We ran MACE-MPA-0 (machine-learned potential) on In<sub>7</sub>AlP<sub>2</sub>As<sub>6</sub> (Pm) and found that its shear modulus (VRH average) is 23.78 GPa and its Hill Young's modulus E<sub>H</sub> is 62.87 GPa.

When ScAlN<sub>2</sub> (P4/mmm) is calculated with vdW-DF2, the shear modulus (VRH average) is 143.2 GPa, the Hill Young's modulus E<sub>H</sub> is 340.2 GPa, the ScN–AlN mixing energy (Fm-3m endmembers as reference) is 163.8 meV per atom, the Poisson's ratio (Voigt–Reuss–Hill average) is 0.188, the longitudinal wave speed c<sub>L</sub> in a polycrystal is 9.844 km s⁻¹ and the S-wave velocity of the polycrystalline material is 6.102 km s⁻¹.

When Hg<sub>4</sub>Te<sub>3</sub>Se (P-43m) is calculated with GGA-PBEsol (remark: doubtful), the shear modulus (VRH average) is 11.26 GPa, the Hill Young's modulus E<sub>H</sub> is 31.13 GPa, the Poisson's ratio (Voigt–Reuss–Hill average) is 0.382, the longitudinal wave speed c<sub>L</sub> in a polycrystal is 2.732 km s⁻¹, the S-wave velocity of the polycrystalline material is 1.193 km s⁻¹ and the Debye temperature from elastic constants is 124.8 K.

When LaLu<sub>2</sub>YO<sub>6</sub> (Pm) is calculated with SevenNet-l3i5+D3(BJ) (machine-learned potential), the shear modulus (VRH average) is 46.78 GPa, the Hill Young's modulus E<sub>H</sub> is 126.1 GPa, the Γ-point frequency of the computational cell's topmost phonon branch is 601.1 cm⁻¹, the La<sub>3</sub>YO<sub>6</sub>–Lu<sub>3</sub>YO<sub>6</sub> mixing energy (Pm endmembers as reference) is 22.28 meV per atom, the Poisson's ratio (Voigt–Reuss–Hill average) is 0.347 and the longitudinal wave speed c<sub>L</sub> in a polycrystal is 4.960 km s⁻¹.

We ran PET-OMAD-S (machine-learned potential) on Ge<sub>3</sub>SnSi<sub>2</sub>N<sub>8</sub> (R-3m) and found that its shear modulus (VRH average) is 174.8 GPa, its Hill Young's modulus E<sub>H</sub> is 421.8 GPa, its c<sub>11</sub> is 497.8 GPa, its c<sub>12</sub> is 124.1 GPa, its c<sub>13</sub> is 99.14 GPa and its c<sub>33</sub> is 517.1 GPa.

We ran PET-MAD-S 1.6 (machine-learned potential) on InAl<sub>3</sub>AsPSb<sub>2</sub> (Pmm2) and found that its shear modulus (VRH average) is 30.42 GPa, its Hill Young's modulus E<sub>H</sub> is 77.62 GPa, its Γ-point frequency of the computational cell's topmost phonon branch is 383.2 cm⁻¹, its InAl<sub>3</sub>As<sub>2</sub>Sb<sub>2</sub>–InAl<sub>3</sub>P<sub>2</sub>Sb<sub>2</sub> mixing energy (Pmm2 endmembers as reference) is -0.390 meV per atom, its Poisson's ratio (Voigt–Reuss–Hill average) is 0.276 and its Vickers hardness (empirical model) is 4.594 GPa.

When Cu3Au-type PdCu<sub>3</sub> is calculated with PET-OMat-S (machine-learned potential), the shear modulus (VRH average) is 55.90 GPa, the Hill Young's modulus E<sub>H</sub> is 149.7 GPa, the c<sub>11</sub> is 195.2 GPa, the c<sub>12</sub> is 134.4 GPa and the c<sub>44</sub> is 84.02 GPa.

We ran MACE-MPA-0 (machine-learned potential) on TaVP<sub>2</sub> (Imm2) and found that its shear modulus (VRH average) is 132.0 GPa and its Hill Young's modulus E<sub>H</sub> is 325.2 GPa.

When Pd<sub>2</sub>Ni<sub>5</sub> (C2/m) is calculated with MEAM (force field), the shear modulus (VRH average) is 70.35 GPa and the Hill Young's modulus E<sub>H</sub> is 187.5 GPa.

As measured, BaSnO3 (Pm-3m) has a shear modulus of 99.9 GPa (polycrystal, 95% dense, ultrasonic pulse-echo), a Young's modulus of 244 GPa (cubic, ceramic) and a Poisson's ratio of 0.22 (cubic, ceramic, 298 K, about 95% dense, derived from measured E and G). We ran MACE-MPA-0 (machine-learned potential) on cubic perovskite BaSnO<sub>3</sub> and found that its shear modulus (VRH average) is 83.01 GPa, its Hill Young's modulus E<sub>H</sub> is 206.1 GPa, its c<sub>11</sub> is 246.7 GPa, its c<sub>12</sub> is 76.04 GPa, its c<sub>44</sub> is 81.52 GPa and its Poisson's ratio (Voigt–Reuss–Hill average) is 0.241.

When PdAu<sub>4</sub> (C2/m) is calculated with PET-OMat-S (machine-learned potential), the shear modulus (VRH average) is 20.46 GPa and the Hill Young's modulus E<sub>H</sub> is 58.57 GPa.

In the lab, BaFCl (P4/nmm) shows a C11 of 71.9 GPa (sound velocities), a C12 of 28.2 GPa (sound velocities), a C13 of 31.9 GPa (sound velocities) and a C33 of 65.6 GPa (sound velocities). When matlockite-type BaFCl is calculated with r²SCAN, the shear modulus (VRH average) is 20.86 GPa, the Hill Young's modulus E<sub>H</sub> is 54.48 GPa, the c<sub>11</sub> is 77.04 GPa, the c<sub>12</sub> is 25.99 GPa, the c<sub>13</sub> is 37.21 GPa and the c<sub>33</sub> is 65.37 GPa.

When Zr<sub>4</sub>Ni<sub>3</sub>PdSn<sub>4</sub> (P-43m) is calculated with PET-OMat-S (machine-learned potential), the shear modulus (VRH average) is 65.71 GPa, the Hill Young's modulus E<sub>H</sub> is 166.9 GPa, the Γ-point frequency of the computational cell's topmost phonon branch is 223.0 cm⁻¹, the ZrNiSn–ZrPdSn mixing energy (F-43m endmembers as reference) is 8.527 meV per atom, the Poisson's ratio (Voigt–Reuss–Hill average) is 0.270 and the longitudinal wave speed c<sub>L</sub> in a polycrystal is 5.171 km s⁻¹.

We ran PET-MAD-S 1.6 (machine-learned potential) on Al<sub>2</sub>Ga<sub>2</sub>PBi<sub>2</sub>Sb (C2) and found that its shear modulus (VRH average) is 30.36 GPa, its Hill Young's modulus E<sub>H</sub> is 76.22 GPa, its Γ-point frequency of the computational cell's topmost phonon branch is 374.1 cm⁻¹, its Ga<sub>4</sub>PBi<sub>2</sub>Sb–Al<sub>4</sub>PBi<sub>2</sub>Sb mixing energy (I-42m endmembers as reference) is 4.027 meV per atom, its Poisson's ratio (Voigt–Reuss–Hill average) is 0.255 and its longitudinal wave speed c<sub>L</sub> in a polycrystal is 4.040 km s⁻¹.

When Ga2PAs (Pmn21) is calculated with GGA-PBEsol, the shear modulus (VRH average) is 48.03 GPa, the Hill Young's modulus E<sub>H</sub> is 119.2 GPa, the Poisson's ratio (Voigt–Reuss–Hill average) is 0.241, the Vickers hardness (empirical model) is 7.252 GPa, the longitudinal wave speed c<sub>L</sub> in a polycrystal is 5.431 km s⁻¹ and the S-wave velocity of the polycrystalline material is 3.172 km s⁻¹.

In experiments on Si (Fd-3m), the shear modulus is 66.5 GPa, the Young's modulus is 170 GPa (single crystal, bulk value), the C11 is 166 GPa (cubic, single crystal, 298 K), the C12 is 63.9 GPa (cubic, single crystal, 298 K), the C44 is 79.6 GPa (single crystal, 298 K, adiabatic) and the Poisson's ratio is 0.22 (298 K). When diamond cubic Si (Fd-3m) is calculated with GGA-PBEsol, the shear modulus (VRH average) is 61.22 GPa, the Hill Young's modulus E<sub>H</sub> is 150.8 GPa, the c<sub>11</sub> is 156.2 GPa, the c<sub>12</sub> is 62.37 GPa, the c<sub>44</sub> is 73.18 GPa and the Poisson's ratio (Voigt–Reuss–Hill average) is 0.232.